Computed values

As measured, unstrained SrCl2 (Fm-3m) has a band gap of 7.5 eV.
Task: estimate the LDA (VWN) result for cubic strontium chloride (-1.5% [111] uniaxial strain).
Answer: computed energy gap 5.02 eV

Experimentally, NaNO3 (R-3c) has a = 5.07, c = 16.82 Å (calcite type, 298 K).
Q: What does DFT (r2SCAN) give for nitratine (sodium nitrate) (remark: doubtful)?
A: The lattice parameter c is 16.24 Å, the shortest Na–neighbor distance in the first coordination shell is 2.365 Å and the maximum distance from Na to its first-shell neighbors is 2.365 Å.

Task: estimate the PET-MAD-S 1.6 (machine-learned potential) result for CHfRuW in P-6m2, no. 187.
Answer: mean atomic volume 13.8 Å^3/atom

Task: estimate the WC result for wurtzite GeC in P63mc (+2% biaxial strain in the (0001) plane).
Answer: computed energy gap 2.05 eV

In experiments on BN (hexagonal (layered), P63/mmc), the smallest direct gap is 6.42 eV (film, 300 K, photocurrent excitation spectroscopy).
Task: estimate the RPBE result for BN in F-43m (+2% biaxial strain in the (111) plane).
Answer: computed direct gap E_g,dir 8.410 eV

Q: What does r2SCAN+D3(BJ) give for ordered Sn0.5Ge0.5 in F-43m, no. 216 (-1.6% isotropic strain within the (001) plane)?
A: The average DOS within approximately ±0.2 eV of the Fermi level is 0.009 states/eV per atom, the elastic strain energy is 4.686 meV/atom and the avg. in-plane stress (+ = tension) is -1.663 GPa.

Experiment gives unstrained GeTe (Fm-3m) a volume of 27.16 Å³/atom (diffraction).
Task: estimate the DFT (PBEsol) result for rhombohedral germanium telluride (+2.4% isotropic strain within the (0001) plane).
Answer: mean atomic volume 26.8 Å^3/atom

Experimentally, TiAl3 (I4/mmm) has a resistivity of 20 μΩ cm (film, approximate value).
Task: estimate the DFT (r2SCAN) result for D022 titanium trialuminide (at 6 gigapascals).
Answer: phonon contribution to the basal-plane electrical resistivity at 300 K 8.059 μΩ cm, ρ_c (phonon-limited, 300 K) 8.713 μΩ cm, electron-phonon coupling parameter 0.156 and electronic mean free path at T = 300 K 18.01 nm

Q: What does MACE-MPA-0 (machine-learned potential) give for ordered Sn0.25Si0.75 in Fmm2, no. 42?
A: The formation energy is 0.19 eV atom⁻¹.

Q: What does AM05 give for AlAsInP in P3m1, no. 156 (-0.75% isotropic strain within the (0001) plane)?
A: The elastic strain energy is 1.313 meV/atom and the avg. in-plane stress (+ = tension) is -1.142 GPa.

In the lab, Zn0.25Cd0.75O (alloy, Fm-3m) shows an optical gap of 2.8 eV.
Q: What does rSCAN give for ordered Zn0.25Cd0.75O in Pm-3m, no. 221?
A: The computed energy gap is 0.00 eV.

Task: estimate the DFT (PBEsol) result for tetragonal CsAuCl3 perovskite in I4/mmm.
Answer: bulk modulus 17 GPa

Q: What does DFT (PBEsol) give for Cu2NiRu in I4/mmm, no. 139 (in the NiAgCu2 lattice)?
A: The nearest-neighbor distance averaged over all atoms is 2.580 Å and the average Ru-site bond length (12 nearest neighbors) is 2.598 Å.

Q: What does DFT (PBEsol) give for CrB-type niobium monoboride in Cmcm, no. 63?
A: The wavenumber of the lowest-lying optical phonon at the Brillouin zone centre (negative if imaginary) is 227.3 cm^-1, the electron-phonon coupling parameter is 0.231 and the electronic mean free path at T = 300 K is 17.04 nm.

Experimentally, TiB2 (P6/mmm) has a = 3.03, c = 3.229 Å (hexagonal) and a density of 4520 kg/m³, or 4.52 g/cm³ (hexagonal).
Q: What does DFT (PBEsol) give for AlB2-type titanium diboride?
A: The a is 3.017 Å, the lattice parameter c is 3.185 Å, the volumetric mass density is 4.595 g/cm³, the nearest-neighbor distance averaged over all atoms is 1.948 Å, the shortest B–neighbor distance in the first coordination shell is 1.742 Å and the maximum distance from B to its first-shell neighbors is 1.742 Å.

Task: estimate the PET-OMAD-S (machine-learned potential) result for IrRh2Ta in P4/mmm, no. 123.
Answer: elastic stiffness c44 206.7 GPa, ν_H 0.246, longitudinal wave velocity of the polycrystalline aggregate 5.513 km/s, polycrystalline transverse sound velocity 3.199 km/s and elastic Debye temperature θ_D 435.0 K